- NbVO5 (space group P4/nmm): PBEsol volume 13.3 Å3/atom
- Cd2 Hg1 Se1 Te2 (space group Imm2): r2SCAN volume 26.7 Å3/atom
- Mn1 V4 (space group I4/m): PET-OMat-S (machine-learned potential) volume 12.8 Å3/atom
- N2 Zn3 (space group R3̄c): PET-MAD-S 1.6 (machine-learned potential) volume 11.3 Å3/atom
- Si1 V1 (space group P2₁3): PET-OMat-S (machine-learned potential) volume 13.4 Å3/atom
- BTe3O3F15 (space group P63/m), -3% biaxial strain in the (0001) plane: rVV10 volume 13.7 Å3/atom; vs experimental value: unstrained BTe3O3F15 (P63/m): volume 15.40 Å³/atom (diffraction)
- Br6 Mg1 Sr2 (space group C2/m): PET-MAD-S 1.6+D3(BJ) (machine-learned potential) volume 29.3 Å3/atom
- Hf3Rh2PdAl3 (space group P-62m), -1% biaxial strain in the (0001) plane: r2SCAN volume 16.8 Å3/atom
- K1 La1 P1 (space group Imm2), under 6 GPa pressure: PBEsol volume 25.1 Å3/atom
- Au2 La1 Mg1 Zn2 (space group C2/m): mBEEF volume 20.4 Å3/atom
- K1 Li1 O2 Zn1 (space group C2/m), +3.6% [001] uniaxial strain: SevenNet-l3i5 (machine-learned potential) volume 13.7 Å3/atom
- C₁₀H₉BrClNO₂ (space group P2₁), under 8 GPa pressure: r2SCAN+D3(BJ) volume 8.3 Å3/atom; vs experimental value: C10H9BrClNO2 (P21) at ambient pressure: volume 10.69 Å³/atom (110 K, diffraction)